Calculated properties

Q: What does r2SCAN+D3(BJ) give for MgGeO3 (magnesium metagermanate) (No. 99)?
A: The calculated minimum direct energy gap is 3.329 eV.
Experimentally, MgGeO3 (Pbca) has an optical gap of 5.68 eV (polycrystal, 295 K, diffuse reflectance).

Task: estimate the hybrid DFT (HSE06) result for YSc2In2N5 (C2/m).
Answer: calculated Eg 2.5 eV

Q: What does hybrid DFT (HSE06) give for U3O8 (Cmmm) (+2.25% biaxial strain in the (010) plane)?
A: The maximum site-projected spin moment is 0.848 μ_B, the strain energy is 18.69 meV per atom and the average in-plane normal stress (+ tensile, − compressive) is 8.438 GPa.

Q: What does hybrid DFT (HSE06) give for IrCo2Cu2Al (No. 44) (at p = 3 GPa) (remark: doubtful)?
A: The atomic volume is 13 Å³/atom.

Task: estimate the r2SCAN+D3(BJ) result for HfZrSe6 (No. 6) (in the HfZrS6 lattice).
Answer: reflectance (589 nm) 35.59 %, refractive index at a wavelength of 589 nm 2.564, imaginary refractive index (589 nm) 1.794, refractive index at a wavelength of 193 nm 1.866 and imaginary refractive index (193 nm) 2.319

Task: estimate the DFT (PBEsol) result for BaCaAl4Se4Te4 (No. 21) (under uniaxial strain of +0.75% in the [010] direction).
Answer: atomic volume 30 Å³/atom

Task: estimate the PBEsol+SOC result for Rh2Ag (No. 164).
Answer: N(E) within ~0.2 eV of EF 1.168 states/eV per atom

Task: estimate the r2SCAN+D3(BJ) result for C12H12N2Te2 (No. 2) (under uniaxial strain of -1.2% in the [001] direction).
Answer: lattice parameter a 6.699 Å, cell parameter along the b axis 7.480 Å, length of lattice vector c 7.574 Å, density ρ 2.321 g/cm^3, mean nearest-neighbour (NN) spacing 1.218 Å and minimum first-shell distance around H 1.082 Å